- Hg2SbI2 (space group P-1): PET-OMat-S+D3(BJ) (machine-learned potential) atomic volume 34.8 Å^3/atom
- InAl$_{3}$PSb$_{3}$ (space group R3m, No. 160): PET-OMat-S (machine-learned potential) atomic volume 29.0 Å^3/atom
- Ga2TeS (space group P63mc), +2.4% biaxial strain in the (0001) plane: PBEsol+D3(BJ) atomic volume 25.5 Å^3/atom
- BiSbS$_{2}$Br$_{2}$ (space group P$\bar{1}$, No. 2): rVV10 atomic volume 28.2 Å^3/atom
- Ti2TaAl5 (space group Pmmm): DFT-r2SCAN atomic volume 15.9 Å^3/atom
- magnesium boronitride (space group P4/mmm, No. 123), -1.5% biaxial strain in the (001) plane: DFT-r2SCAN atomic volume 10.4 Å^3/atom [lab value: unstrained Mg3BN3 (P63/mmc): volume = 12.46 Å³/atom (diffraction)]
- CdZn3O4 (space group P-4m2): DFT-PBEsol atomic volume 12.8 Å^3/atom
- calcium nitride fluoride (space group Fd$\bar{3}$m, No. 227): DFT-r2SCAN atomic volume 15.3 Å^3/atom
- Sc$_{4}$Al$_{3}$InO$_{12}$ (space group P$\bar{1}$, No. 2): DFT-HSE06 atomic volume 9.9 Å^3/atom
- SrThCl$_{6}$ (space group R$\bar{3}$, No. 148): DFT-PBEsol atomic volume 32.1 Å^3/atom
- zinc-blende InP (space group F-43m), +1% biaxial strain in the (110) plane: GFN1-xTB (tight binding) atomic volume 27.0 Å^3/atom [lab value: unstrained InP (F-43m): volume = 25.27 Å³/atom (diffraction)]
- NiIr$_{7}$ (space group Fm$\bar{3}$m, No. 225): mBEEF atomic volume 13.3 Å^3/atom
- NiSc$_{2}$O (space group R3m, No. 160): DFT-HSE06 atomic volume 13.9 Å^3/atom
- In$_{3}$Ga$_{4}$SbAs$_{6}$ (space group Cm, No. 8): DFT-HSE06 atomic volume 26.0 Å^3/atom
- magnesium aluminum oxide spinel (space group Fd$\bar{3}$m, No. 227): DFT (LDA) atomic volume 9.3 Å^3/atom [lab value: volume = 9.45 Å³/atom (diffraction)]
- CdZn$_{4}$Te$_{5}$ (space group P3m1, No. 156): Stillinger-Weber (force field) atomic volume 29.4 Å^3/atom
- W2Co (space group Fmmm): PET-OMAD-S (machine-learned potential) atomic volume 13.8 Å^3/atom
- orthorhombic silicon(IV) sulfide, -3% uniaxial strain along [100]: rVV10 atomic volume 24.2 Å^3/atom [lab value: unstrained SiS2 (Ibam): volume = 24.96 Å³/atom (diffraction)]
- Li$_{3}$Sr$_{3}$P$_{2}$Sb (space group P$\bar{6}$2m, No. 189): DFT-r2SCAN atomic volume 24.0 Å^3/atom
- PtRhSi (space group F$\bar{4}$3m, No. 216): DFT-HSE06 atomic volume 14.6 Å^3/atom
- TaMo$_{2}$Pt (space group Ama2, No. 40): DFT-PBEsol atomic volume 15.8 Å^3/atom
- Sn$_{6}$Se$_{2}$Te$_{3}$S (space group C2, No. 5): rev-vdW-DF2 atomic volume 31.1 Å^3/atom
- ZrZnAl2 (space group P4/mmm): DFT-HSE06 atomic volume 16.8 Å^3/atom
- Hf$_{3}$In (space group Pm$\bar{3}$n, No. 223): DFT-HSE06 atomic volume 21.6 Å^3/atom
- CaPbSO6 (space group P312): DFT-r2SCAN atomic volume 12.4 Å^3/atom
- Sr$_{2}$TaNbF$_{14}$ (space group Pm, No. 6): DFT-r2SCAN atomic volume 13.1 Å^3/atom
- RbK3Ag4Se4 (space group No. 107): DFT-PBEsol atomic volume 25.6 Å^3/atom
- GeSi$_{3}$ (space group I$\bar{4}$2d, No. 122): MACE-MPA-0 (machine-learned potential) atomic volume 21.1 Å^3/atom
- magnesium germanium diarsenide (space group I$\bar{4}$2d, No. 122): DFT-r2SCAN atomic volume 24.6 Å^3/atom
- WPtCd (space group P4/nmm), +1.5% biaxial strain in the (001) plane: SG4 atomic volume 16.9 Å^3/atom
- LiCuInAlSe$_{4}$ (space group I$\bar{4}$, No. 82): rSCAN atomic volume 23.7 Å^3/atom
- cubic platinum dibismuthide: PET-OMAD-S (machine-learned potential) atomic volume 25.3 Å^3/atom [lab value: volume = 25.08 Å³/atom (diffraction)]